First-principles data

| crystal | space group | case | theory | remark | result | observed |
|---|---|---|---|---|---|---|
| Ni3Cu2Zn3 | Immm | +3% biaxial strain in the (001) plane, other dimensions held | r²SCAN | - | mean nearest-neighbor separation 2.494 Å; shortest center-to-vertex distance in the Ni coordination polyhedron 2.470 Å; longest Ni–X distance (X = first-shell neighbor) 2.988 Å | - |
| ordered Zr0.75Ti0.25O2 | I-42m | -0.8% biaxial strain in the (001) plane | GGA-PBEsol | - | volume per atom 10.8 A^3/atom | - |
| Ti2Ag2CoCuAl2 | P-4m2 | - | GGA-PBEsol | - | Poisson's ratio from the Hill-averaged bulk and shear moduli 0.387; longitudinal wave velocity of the polycrystalline aggregate 5.254 km s⁻¹; vt (polycrystal) 2.259 km s⁻¹; ΘD (elastic) 312.4 K | - |
| Fe5Al3 | Cmmm | +0.75% uniaxial strain along [001] | HSE | - | computed electronic band gap 0.00 eV | - |
| Ta3CrAl2C2 | P3m1 | +1% biaxial strain in the (0001) plane | r²SCAN | - | electronic density of states near the Fermi level (within about 0.2 eV) 0.364 states/eV per atom; E(ε) − E(0) 3.086 meV per atom; average of the two in-plane principal stresses (tension taken as positive) 3.622 GPa | - |
| Ir3Co4Pt | P4mm | - | PBEsol+DMFT | - | largest persistent d-electron local moment in the paramagnet 1.119 μB; maximum instantaneous local moment of a d shell 1.719 μB; ratio of the quasiparticle effective mass to the band mass 2.144 | - |
| TaOsAgO6 | P312 | -1% biaxial strain in the (0001) plane | DFT-LDA | - | electronic density of states near the Fermi level (within about 0.2 eV) 0.589 states/eV per atom; spin polarisation in the vicinity of the Fermi level 6.00 %; maximum site-projected spin moment 0.746 μB | - |
| Ba3SiS | Imma | - | WC | doubtful: it includes the strain energy of another functional's geometry | formation energy from the elements -0.95 eV/atom | - |
| Pb2STe | C2/m | - | PET-OMat-S (machine-learned potential) | - | ΔE vs. I41/amd order -26.68 meV per atom | - |
| ZnCdTe2 | P-4m2 | +3% uniaxial strain along [110] | GGA-PBEsol | - | directionally averaged hole effective mass (harmonic mean) 0.154 m₀; E(ε) − E(0) 2.758 meV per atom; σ (uniaxial, tension positive) 1.023 GPa | - |
| AlBiS | Pnma | - | GGA-PBEsol | - | electronic density of states near the Fermi level (within about 0.4 eV) 0.204 states/eV per atom | - |
| CoPt3 | P4/nmm | - | DFT-LDA | - | net spin moment 0.50 μ_B/atom | Co0.25Pt0.75 (Pm-3m): saturation moment per atom 0.7 μB |
| MgGeN2 | R-3m | +1% uniaxial strain along [1-100] | HSE | - | cell length c 14.85 Å; density ρ 5.526 g cm⁻³; mean nearest-neighbor separation 2.064 Å; shortest center-to-vertex distance in the Ge coordination polyhedron 2.022 Å; longest Ge–X distance (X = first-shell neighbor) 2.048 Å; mean strain normal to the load axis -0.184 % | unstrained MgGeN2 (Pna21): density 4.41 g/cm³ (X-ray density, X-ray powder diffraction) |
| CoNiCuAl | P4mm | - | GGA-PBEsol | - | formation energy from the elements -0.13 eV/atom | - |
| SnGe3Pb6 | Imm2 | - | GGA-PBEsol | - | formation energy from the elements 0.27 eV/atom | - |
| Te3Se4 | C2/m | at 3 GPa | vdW-DF3-opt2 | - | electronic density of states near the Fermi level (within about 0.2 eV) 0.306 states/eV per atom | - |